Calculated properties

Q: What does r²SCAN give for Ta₂W₄Ga₅B₃ (#5)?
A: The mean separation ⟨d⟩ between gallium and its 2 closest neighbors is 2.369 Å.

Q: What does HSEsol give for the (100) surface of Nb3WMo2 (Cmmm) (9.0 Å film) (remark: doubtful: the cells may differ in a second way, such as a distortion that only some of them made, so their differences needn't come from the stated change)?
A: The work function is 4.63 eV.

Q: What does LDA give for As substituting for S in Cu3SbS4 (P-43m) (12.5% As)?
A: The electronic DOS in a window of about ±0.4 eV centered on the Fermi energy is 0.428 states/eV per atom.

Task: estimate the r²SCAN result for PdCu3Ag5 (Imm2).
Answer: electronic DOS in a window of about ±0.4 eV centered on the Fermi energy 0.258 states/eV per atom and energy relative to the composition-weighted average of PdCu₈ and PdAg₈ in their I4/mmm forms 85.14 meV atom⁻¹

Q: What does r²SCAN give for a Bi-for-As substitution (next to 4 Ga) in In₂Ga₂BAs₅ (#119) (1 in 25)?
A: The a-axis length is 3.985 Å, the c-axis lattice parameter is 29.26 Å, the doped-site bond distance d_avg, averaged over the 4 nearest neighbours is 2.647 Å and the lattice volume change on a per-atom basis is 1.425 %.

Q: What does HISS give for the (100) Nb₂WMo₄ surface (#42) (6.3 Å film)?
A: The calculated VBM–CBM gap is 0.00 eV.

Q: What does HSE give for the (110) surface of Zr2TiNb2N5 (I4mm) (4.4 Å film)?
A: The electronic DOS in a window of about ±0.2 eV centered on the Fermi energy is 0.393 states/eV per atom.

Task: estimate the HSE result for the (010) V₃W₃Cr₂ surface (#71) (8.5 Å film).
Answer: work function 4.89 eV

Task: estimate the GGA-PBEsol result for CaPdCuGa (#160).
Answer: bulk modulus 61 GPa

Task: estimate the DD-PBE0 result for a S-for-O substitution (site 1 of 3) in monoclinic CaGe₂O₅ (1 in 20).
Answer: calculated largest eigenvalue gap in the neighborhood of the Fermi level 4.065 eV and calculated highest occupied to lowest unoccupied eigenvalue gap 4.065 eV

Task: estimate the HSE result for a neutral vacant Ta site (next to 5 Si, 6 Ta and 4 V) in Ta₅V₅Si₆ (#38) (32-atom cell).
Answer: electronic DOS in a window of about ±0.4 eV centered on the Fermi energy 0.436 states/eV per atom

Q: What does r2SCAN+rVV10 give for the (111) La₂NiGa₆ surface (#225) (20.4 Å film)?
A: The surface energy σ is 1.38 J m-2.

Task: estimate the GGA-PBEsol result for ZrTi4Co (P4/mmm).
Answer: net magnetization 0.04 μB/atom

Q: What does HSE give for Ti₄Fe₂Ir₄Pd₂Zn₃Ga (#42)?
A: The calculated VBM–CBM gap is 0.00 eV.

Q: What does r²SCAN give for Fr₃KBr₂Cl₂ (#65)?
A: The Debye temperature from elastic constants is 109.0 K.

Q: What does GGA-PBEsol give for the (11-20) surface of LiSnBr3 (R3c) (3.6 Å film)?
A: The calculated smallest valence-to-conduction band gap at the same k-point is 3.474 eV.

Q: What does PET-OMAD-S (machine-learned potential) give for CsTlCu₂Ti₂Se₆ (#6)?
A: The energy relative to the composition-weighted average of TlCuTiSe₃ and CsCuTiSe₃ in their P21/m forms is 8.855 meV atom⁻¹.

Q: What does r²SCAN give for the (110) YWC₂ surface (#62) (7.2 Å film)?
A: The electronic DOS in a window of about ±0.2 eV centered on the Fermi energy is 0.380 states/eV per atom.

Task: estimate the r²SCAN result for a Fe-for-Ga substitution in alpha-AgGaO₂ (1 in 13).
Answer: a-axis length 2.988 Å, c-axis lattice parameter 18.63 Å, doped-site bond distance d_avg, averaged over the 6 nearest neighbours 2.028 Å and lattice volume change on a per-atom basis 0.307 %

Task: estimate the PET-MAD-S 1.6 (machine-learned potential) result for TaWGe (P-62m) (remark: without LO-TO splitting).
Answer: top zone-centre optical mode 301 cm⁻¹

Task: estimate the HSE06+D3(BJ) result for a neutral vacant Se site (site 2 of 10) in Ta₂Nb₂MoSe₁₀ (#160) (45-atom cell).
Answer: electronic DOS in a window of about ±0.4 eV centered on the Fermi energy 0.428 states/eV per atom

Task: estimate the PBEsol+DMFT result for a neutral vacant Mn site in YMnGe (#62) (24-atom cell).
Answer: max. long-lived d moment (PM state) 3.531 μ_B and maximum instantaneous local moment of a d shell 3.678 μ_B

Task: estimate the HSE03 result for a Mg-for-Ni substitution (site 1 of 2) in SrNi₄O₈ (#166) (25% Mg).
Answer: total magnetic moment per cell 0.000 μ_B and largest single-site spin moment (m_max) 0.000 μ_B

Task: estimate the GGA-PBEsol result for SrSn₂Se₃ (#26).
Answer: V/N 27.3 A^3/atom

Q: What does v2-sregTM give for a sheet of YSiTe3 (P-31m) (3 layers)?
A: The calculated smallest valence-to-conduction band gap at the same k-point is 1.175 eV.

Task: estimate the GGA-PBEsol result for zinc-blende LiCl.
Answer: enthalpy of formation -1.87 eV/atom
As measured, LiCl (Fm-3m) has a formation enthalpy of -408.5 kJ/mol (compiled standard enthalpy).

Q: What does HSE06+BSE give for TiTeSe₄O₁₂ (#2)?
A: The 589 nm reflectivity is 17.03 % and the index of refraction at 589 nm is 2.405.

Q: What does HSEsol+SOC give for the (110) V₂Ir₃Al surface (#123) (5.9 Å film) (remark: doubtful: it includes the strain energy of another functional's geometry)?
A: The surface energy σ is 3.17 J m-2.

Task: estimate the r²SCAN result for ordered In₀.₇₅Ga₀.₂₅As₀.₆₂₅Sb₀.₃₇₅ (#6).
Answer: a-axis length 8.734 Å, b-axis lattice constant 4.363 Å and c-axis lattice parameter 12.35 Å

Q: What does rVV10 give for Tl₂ZrBr₆ (#148) (remark: doubtful: the cell is unstable against strain in DFT)?
A: The single-crystal elastic constant C11 is 23.01 GPa, the single-crystal elastic constant C12 is 18.23 GPa, the single-crystal elastic constant C13 is 16.53 GPa, the single-crystal elastic constant C33 is 33.49 GPa and the single-crystal elastic constant C44 is 1.71 GPa.

Q: What does GGA-PBEsol give for Hf₄MoPd (#123)?
A: The V/N is 18.7 A^3/atom.

Task: estimate the GGA-PBEsol result for a Ni-for-Co substitution in Ca₂CoC₂N₂ (#15) (1 in 4) (remark: doubtful: it relaxed to a cell whose proportions differ from the given one's by over 8%).
Answer: electronic DOS in a window of about ±0.4 eV centered on the Fermi energy 0.273 states/eV per atom